{"formula": "Sc₂Se₂Te", "case": "sheet, in-plane strain: +3.6%, biaxial", "xc": "MACE-MPA-0+D3(BJ) (machine-learned potential)", "E_strained − E_unstrained [meV atom⁻¹]": 19.96, "average in-plane stress (tensile positive) [N/m]": 3.067}
{"formula": "ScInO₃", "sg": "R3c", "case": "biaxial ε_∥ = -1.5%, (101̄0) plane", "xc": "DFT-PBEsol", "calculated bandgap energy [eV]": 2.88}
{"formula": "2H-SiC", "case": "at 12 GPa, starting from the wurtzite structure", "xc": "AM05", "relative enthalpy ΔH vs. the P63mc polymorph (form 1) [meV atom⁻¹]": 3.98}
{"formula": "HfSnSe₄", "case": "sheet, at the lattice parameters of HfSnS₄", "xc": "DFT-PBEsol", "frequency of the lowest Γ-point optical mode (negative values denote imaginary frequencies) [1/cm]": 31.75}
{"formula": "Ga₃B₃N₅As", "sg": "P3m1", "case": "biaxial ε_∥ = -2.4%, (0001) plane", "xc": "DFT-PBEsol", "remark": "doubtful", "density of states N(E) averaged over approximately E_F ± 0.4 eV [states/eV per atom]": 0.113}
{"formula": "w-BAs", "experimental value": "BAs (zinc blende, F-43m): highest zone-centre phonon 697.7 cm⁻¹ (single crystal, Raman spectroscopy)", "xc": "revPBE+D3(BJ)", "remark": "without LO-TO splitting", "highest phonon wavenumber at q = 0 (without LO–TO splitting) [1/cm]": 727}
{"formula": "TiMoN₂", "sg": "P6̄", "case": "-1% uniaxial strain parallel to [11̄00]", "xc": "DFT-PBEsol", "density of states N(E) averaged over approximately E_F ± 0.4 eV [states/eV per atom]": 0.183, "E_strained − E_unstrained [meV atom⁻¹]": 1.383, "uniaxial tensile stress (negative in compression) [GPa]": -4.139}
{"formula": "ZnSnO2", "sg": "P4mm", "xc": "DFT (LDA)", "V/N [Å^3/atom]": 15.6}
{"formula": "rhombohedral CrBr₃", "experimental value": "optical gap 1.68 eV (4.2 K, optical absorption)", "xc": "r2SCAN+rVV10", "calculated bandgap energy [eV]": 2.02}
{"formula": "CdSnO₃", "sg": "C2/m", "case": "+1.2% uniaxial strain parallel to [010]", "xc": "DFT-r2SCAN", "effective mass of electrons [m₀]": 0.21}
{"formula": "CsCl-type MnHg", "sg": "Pm-3m", "experimental value": "a = 3.318 Å (B2, powder, 297 K, 52.4 at.% Mn by analysis, X-ray diffraction)", "xc": "DFT-PBE", "remark": "not the ground state", "ρ_calc [g cm⁻³]": 11.54, "mean nearest-neighbour distance [angstrom]": 2.879, "a-axis lattice constant [angstrom]": 3.325, "average distance from the Hg site to its 8 nearest neighbors [angstrom]": 2.879}
{"formula": "low cristobalite (SiO₂)", "experimental value": "volume 14.27 Å³/atom (296 K, diffraction)", "xc": "DFT-PBE", "V/N [Å^3/atom]": 15.1}